Simulation summary

Compound	Space group	System	Functional	Remark	Result	experiment
C$_6$Br$_3$F$_3$	C2/c, No. 15	-	rev-vdW-DF2	doubtful	reciprocal of the direction-averaged inverse hole effective mass 3.114 m0	-
tarbuttite (HZn$_2$PO$_5$)	-	-	PBEsol	-	reciprocal of the direction-averaged inverse hole effective mass 2.823 m0	-
Zn3InAlSe6	R3	-	PBEsol	-	reciprocal of the direction-averaged inverse hole effective mass 0.501 m0	-
Na$_2$ZnGeTe$_4$	I-4, No. 82	-	r²SCAN	-	reciprocal of the direction-averaged inverse hole effective mass 0.430 m0	-
thallium astatide (TlAt)	Fm-3m, No. 225	-	PBEsol+SOC	-	reciprocal of the direction-averaged inverse hole effective mass 0.160 m0; G$_{VRH}$ 6.72 GPa; polycrystalline Young's modulus (Hill) 17.92 GPa; elastic stiffness constant C$_{11}$ 46.10 GPa; elastic stiffness constant C$_{12}$ 3.98 GPa	-
LaSbO4	I41/a	-	PBEsol	-	reciprocal of the direction-averaged inverse hole effective mass 3.707 m0	-
Sn$_4$Hg$_2$S$_3$Te$_3$	Pm, No. 6	pressure: 4 GPa	r²SCAN	-	reciprocal of the direction-averaged inverse hole effective mass 1.253 m0	-
SbB$_3$N$_4$	Cm, No. 8	in the unit cell of AlB$_3$N$_4$	HLE17	-	reciprocal of the direction-averaged inverse hole effective mass 1.138 m0	-
Ga$_5$BN$_5$P	Cm, No. 8	-	r²SCAN	doubtful: the gap is so narrow that the bands may be inverted	reciprocal of the direction-averaged inverse hole effective mass 0.380 m0	-
Tl$_2$VSCl$_5$	I4mm, No. 107	in the unit cell of Tl$_2$TaSCl$_5$	LAK	-	reciprocal of the direction-averaged inverse hole effective mass 2.741 m0	-
C$_{14}$H$_8$Se$_2$	P2$_1$/c, No. 14	-	rVV10	doubtful: two programs disagree under rVV10	reciprocal of the direction-averaged inverse hole effective mass 2.128 m0	-
Ge$_8$H$_{24}$N$_6$NiO$_4$	P-1, No. 2	-	MN15-L	doubtful	reciprocal of the direction-averaged inverse hole effective mass 3.381 m0	-
ZnPtF$_6$	R-3, No. 148	-	PBEsol	-	reciprocal of the direction-averaged inverse hole effective mass 3.243 m0; G$_{VRH}$ 24.65 GPa; polycrystalline Young's modulus (Hill) 60.38 GPa; ν$_H$ 0.225; longitudinal acoustic velocity (polycrystalline average) 3.339 km/s; transverse acoustic velocity v$_T$ in polycrystalline form 1.989 km/s	-
C$_{18}$H$_8$N$_4$O$_2$	C2/m, No. 12	uniaxial strain ε = -1% along [100]	r²SCAN+D3(BJ)	doubtful	reciprocal of the direction-averaged inverse hole effective mass 1.921 m0	-
C$_{13}$H$_{10}$N$_4$O$_5$	C2, No. 5	pressure: 0.5 GPa	LDA	doubtful	reciprocal of the direction-averaged inverse hole effective mass 3.143 m0	-
thortveitite-type magnesium pyroarsenate	C2/m, No. 12	uniaxial strain ε = -1% along [010]	PBEsol	-	reciprocal of the direction-averaged inverse hole effective mass 1.298 m0; median photon energy of the optical transitions 9.787 eV; total energy per atom referenced to zero strain 0.420 meV per atom; axial stress under uniaxial loading (tensile positive) -0.981 GPa	-
Pb3MgS4	P4/mmm	+1% biaxial strain in the (001) plane	r²SCAN	-	reciprocal of the direction-averaged inverse hole effective mass 0.156 m0; total energy per atom referenced to zero strain 2.145 meV per atom; average of the two in-plane principal stresses (tension taken as positive) 1.393 GPa	-
SiI$_3$At	Pmn2$_1$, No. 31	pressure: 6 GPa	rev-vdW-DF2	-	reciprocal of the direction-averaged inverse hole effective mass 0.607 m0	-
C$_4$H$_{12}$Br$_4$FeN	F-43m, No. 216	-	r²SCAN+D3(BJ)	-	reciprocal of the direction-averaged inverse hole effective mass 1.181 m0; highest spin moment of any atom 3.860 μB	-
zinc thiogallate (ZnGa$_2$S$_4$)	P-3m1, No. 164	-	r²SCAN+D3(BJ)	-	reciprocal of the direction-averaged inverse hole effective mass 0.548 m0	-
calcium tin oxide (CaSnO$_3$)	R-3, No. 148	applied [0001]–[1-100] shear of +0.75%	r²SCAN	doubtful	reciprocal of the direction-averaged inverse hole effective mass 2.250 m0	-
C8H2F4S4	C2/m	at 4.5 GPa	r²SCAN+D4	-	reciprocal of the direction-averaged inverse hole effective mass 1.345 m0	-
Mg$_5$ZnSe$_3$Te$_3$	P3m1, No. 156	biaxially strained by +1.5% in the (11-20) plane	LDA	-	reciprocal of the direction-averaged inverse hole effective mass 0.331 m0	-
monoclinic aluminium niobate	-	uniaxial strain ε = +1.5% along [010]	PBEsol	doubtful	reciprocal of the direction-averaged inverse hole effective mass 2.943 m0	-
SrGa2O4	Pnma	-	r²SCAN	doubtful	reciprocal of the direction-averaged inverse hole effective mass 1.441 m0	-
Ti$_2$SiGeO$_8$	Pmma, No. 51	-	N12	-	reciprocal of the direction-averaged inverse hole effective mass 1.922 m0	-
tin(II) sulfide (SnS)	P2$_1$/m, No. 11	biaxially strained by +1% in the (001) plane	optB88-vdW	-	reciprocal of the direction-averaged inverse hole effective mass 0.176 m0	unstrained SnS (orthorhombic, Pnma): hole mass 0.95 m_e (density-of-states)
C$_4$H$_4$N$_2$O$_3$	P-1, No. 2	pressure: 3 GPa	r²SCAN+D4	-	reciprocal of the direction-averaged inverse hole effective mass 2.914 m0	-
tungsten diselenide (WSe$_2$)	P-6m2, No. 187	pressure: 1.5 GPa	rev-vdW-DF2	-	reciprocal of the direction-averaged inverse hole effective mass 0.931 m0	WSe2 (single layer, P63/mmc): hole mass 0.54 m_e (monolayer, film, ARPES)
C20Cl14N4	P-1	at 3 GPa	rVV10	doubtful	reciprocal of the direction-averaged inverse hole effective mass 3.455 m0	-
C$_5$H$_5$Cl$_3$Ti	P2$_1$/m, No. 11	pressure: 1.5 GPa	r²SCAN+D3(BJ)	doubtful	reciprocal of the direction-averaged inverse hole effective mass 3.925 m0	-
C26H34N4	P-1	at 3 GPa	r²SCAN+D3(BJ)	doubtful: the cell isn't fully relaxed	reciprocal of the direction-averaged inverse hole effective mass 1.125 m0	-